* bcc silver: MACE-MPA-0 (machine-learned potential) volume 18.3 Å³ per atom [expt.: Ag (Fm-3m): volume = 17.05 Å³/atom (293 K, diffraction)]